{"formula": "InMg2AsN4", "sg": "Pmn21", "xc": "DFT-r2SCAN", "r2SCAN-BTE κ_l ∥ a at 300 K [W m⁻¹ K⁻¹]": 40.03, "b-axis κ_l at T = 300 K obtained by solving the BTE with the r²SCAN functional [W m⁻¹ K⁻¹]": 30.63, "lattice thermal conductivity along [001] at 300 K obtained by solving the BTE with r2SCAN force constants [W m⁻¹ K⁻¹]": 40.35, "phonon mean free path at 50% cumulative lattice thermal conductivity at 300 K (BTE, r2SCAN) [nm]": 432.1, "Tr(κ_L)/3 of the isotopically pure material at 300 K (BTE, r2SCAN functional) [W m⁻¹ K⁻¹]": 37.56, "r2SCAN BTE 4ph share of heat-carrying phonon scattering at T = 300 K [%]": 2.3}
{"formula": "Sn3Yb9O2", "sg": "P-3m1", "xc": "DFT-r2SCAN", "V/N [Å³/atom]": 23.7}
{"formula": "Ta2Ba2O7", "sg": "Cmcm", "xc": "DFT-HSE06", "calculated lowest direct bandgap [eV]": 4.39}
{"formula": "GaZn2AgO4", "sg": "I-42m", "xc": "DFT-r2SCAN", "E_f [eV/atom]": -1.44}
{"formula": "Th5AsS4", "sg": "Immm", "case": "(010) facet", "xc": "DFT-r2SCAN", "work function Φ [eV]": 2.34}
{"formula": "Ta2SnO6", "sg": "C2/c", "xc": "DFT-r2SCAN", "r2SCAN-BTE κ_l ∥ a at 300 K [W m⁻¹ K⁻¹]": 2.68, "b-axis κ_l at T = 300 K obtained by solving the BTE with the r²SCAN functional [W m⁻¹ K⁻¹]": 2.88, "lattice thermal conductivity along [001] at 300 K obtained by solving the BTE with r2SCAN force constants [W m⁻¹ K⁻¹]": 4.24, "phonon mean free path at 50% cumulative lattice thermal conductivity at 300 K (BTE, r2SCAN) [nm]": 13.6, "Tr(κ_L)/3 of the isotopically pure material at 300 K (BTE, r2SCAN functional) [W m⁻¹ K⁻¹]": 3.28, "r2SCAN BTE 4ph share of heat-carrying phonon scattering at T = 300 K [%]": 16.8}
{"formula": "BiMnO3", "sg": "C2/c", "xc": "Boltzmann equation in r2SCAN+U", "remark": "without scattering by spins", "r2SCAN+U Boltzmann-transport phonon thermal conductivity anisotropy factor (highest/lowest direction) at T = 300 K": 1.30, "smallest principal value of the lattice thermal conductivity tensor at 300 K from the Boltzmann transport equation with r²SCAN+U [W m⁻¹ K⁻¹]": 2.31, "average lattice thermal conductivity at 300 K from the Boltzmann transport equation with r2SCAN+U [W m⁻¹ K⁻¹]": 2.56}
{"formula": "TiV6Cr", "sg": "Pm-3", "xc": "DFT-r2SCAN", "magnetic moment per atom [μB/atom]": 0.01}
{"formula": "Ba2TiOF6", "sg": "Cc", "case": "(010) surface", "xc": "r2SCAN+U+rVV10", "E_vac − E_VBM [eV]": 7.50}
{"formula": "ZnNi6Sb", "sg": "Fm-3m", "xc": "DFT-r2SCAN", "mass per unit volume [g/cm3]": 9.49, "energy above the lowest-energy combination of other phases [meV atom⁻¹]": 22, "E_coh per atom [eV/atom]": 4.10, "DOS at the Fermi level [per eV per atom]": 0.56}
{"formula": "AlGaMgTe4", "sg": "I-4", "xc": "DD-RSH-CAM with spin-orbit coupling", "calculated energy band gap [eV]": 2.31}
{"formula": "NpPd7", "sg": "Fm-3m", "case": "(110) surface", "xc": "DFT-PBEsol", "surface formation energy [J m-2]": 1.76}
{"formula": "SnMg2SiN4", "sg": "I-42m", "xc": "DFT-r2SCAN", "r2SCAN-BTE κ_l ∥ a at 300 K [W m⁻¹ K⁻¹]": 53.05, "b-axis κ_l at T = 300 K obtained by solving the BTE with the r²SCAN functional [W m⁻¹ K⁻¹]": 53.05, "lattice thermal conductivity along [001] at 300 K obtained by solving the BTE with r2SCAN force constants [W m⁻¹ K⁻¹]": 41.86, "phonon mean free path at 50% cumulative lattice thermal conductivity at 300 K (BTE, r2SCAN) [nm]": 212.5, "Tr(κ_L)/3 of the isotopically pure material at 300 K (BTE, r2SCAN functional) [W m⁻¹ K⁻¹]": 55.21, "r2SCAN BTE 4ph share of heat-carrying phonon scattering at T = 300 K [%]": 1.7}
{"formula": "Hg2MgSe3", "sg": "Imm2", "xc": "AMSET without the carriers' screening of phonons (r2SCAN's bands fitted to HSE06's, with spin-orbit coupling)", "POP share of the total hole scattering rate at 600 K (pure crystal) [%]": 96, "AMSET p-type PF_best/PF_worst at 600 K and the optimal doping for the best axis": 2.0, "p-type PF_max (AMSET, best axis, 600 K) [μW/(cm K²)]": 13.3, "AMSET electrical conductivity at 600 K for a hole concentration of 10¹⁹ cm⁻³ [S/cm]": 12, "μ_h (p = 10¹⁹ cm⁻³, 600 K, AMSET) [cm2/V·s]": 7}
{"formula": "RhNi3Zr4", "sg": "Pmm2", "xc": "DFT-r2SCAN", "V/N [Å³/atom]": 17.0}
{"formula": "GaMgAgTe3", "sg": "Cm", "xc": "DFT-HSE06", "calculated lowest direct bandgap [eV]": 1.09, "calculated E_g (with SOC) [eV]": 0.97}
{"formula": "zinc-blende MgO", "xc": "DFT-HSE06", "magnetic moment per atom [μB/atom]": 0.00}
{"formula": "ordered Hg0.125Cd0.875Te", "sg": "F-43m", "xc": "r2SCAN+rVV10", "bulk modulus [GPa]": 43}
{"formula": "ordered Hg0.2Cd0.8", "sg": "I4/mmm", "xc": "DFT-r2SCAN", "E_f [eV/atom]": 0.00}
{"formula": "Cu2Ca5", "sg": "C2/c", "xc": "linear response in r2SCAN", "electron-phonon coupling constant": 0.27}
{"formula": "Ta2Si", "sg": "I4/mcm", "xc": "r2SCAN, for the best-conducting or the mean polarisation", "remark": "above a zero of ε1 at 1.58 eV that is too damped to count", "lowest plasmon energy (best-conducting or mean polarization) [eV]": 21.60}
{"formula": "BaSr3O4", "sg": "Pm-3m", "xc": "PBE0", "high-frequency relative permittivity": 3.44, "frequency of the softest optical mode at the Brillouin-zone center [1/cm]": 92, "max. Gamma-point phonon frequency (incl. LO/TO splitting) [1/cm]": 466}
{"formula": "HgTeO4", "sg": "C2/c", "xc": "DFT-HSE06", "calculated lowest direct bandgap [eV]": 3.53, "mass per unit volume [g/cm3]": 6.19, "energy above the lowest-energy combination of other phases [meV atom⁻¹]": 9}
{"formula": "Ti4BaO9", "sg": "Pmmn", "xc": "DFT-r2SCAN", "calculated lowest direct bandgap [eV]": 3.48}
{"formula": "V3SrO7", "sg": "Pmmn", "xc": "DFT-r2SCAN", "E_f [eV/atom]": -2.83}
{"formula": "SmSF", "sg": "P4/nmm", "xc": "r2SCAN+rVV10", "remark": "4f moments left out", "magnetic moment per atom [μB/atom]": 0.00}
{"formula": "Nb4Na2O11", "sg": "R3c", "xc": "r2SCANh", "calculated energy band gap [eV]": 4.16, "lab value": "Nb4Na2O11 (C2/c): band gap = 3.6 eV (powder)"}
{"formula": "Ti8C2N3", "sg": "R-3m", "case": "(01-12) facet", "xc": "DFT-r2SCAN", "surface formation energy [J m-2]": 1.95}
{"formula": "Al6Ba5O14", "sg": "Cmc21", "xc": "an optimally tuned hybrid (PBE-based)", "short-range HFX fraction α_SR (tuned) [%]": 29.5, "quadratic spread of the Wannier function used to tune the functional [Å²]": 1.33}
{"formula": "AsTeSe2", "sg": "P1", "xc": "DFT-HSE06", "calculated energy band gap [eV]": 2.71}
{"formula": "Zr5Sn3O", "sg": "P63/mcm", "xc": "DFT-r2SCAN", "unscreened plasma frequency ω_p from the r²SCAN functional [eV]": 2.84, "r2SCAN resistivity of a square wire of width 8 nm at 300 K [μΩ-cm]": 43.5, "electrical resistivity due to phonon scattering at 77 K, calculated with Ziman's formula and the r2SCAN functional [μΩ-cm]": 11.31, "r2SCAN Drude scattering time τ at 300 K [fs]": 8.2, "temperature coefficient of the phonon-limited resistivity at 300 K [% per K]": 0.366, "resistivity anisotropy ρ_max/ρ_min (r2SCAN)": 3.98}
{"formula": "Sr4In3", "sg": "R-3", "xc": "DFT-r2SCAN", "intrinsic London penetration depth from r²SCAN, with any correction for spin-orbit coupling [nm]": 109, "coherence length ξ of the defect-free superconductor from r2SCAN, with any correction for spin-orbit interaction [nm]": 345, "r2SCAN λ⟨ω²⟩ with spin-orbit correction where applied [meV²]": 38, "logarithmic average phonon frequency ω_log in r2SCAN, including any spin-orbit correction [meV]": 5.7, "pair-breaking current density in the absence of defects [MA/cm²]": 2.47}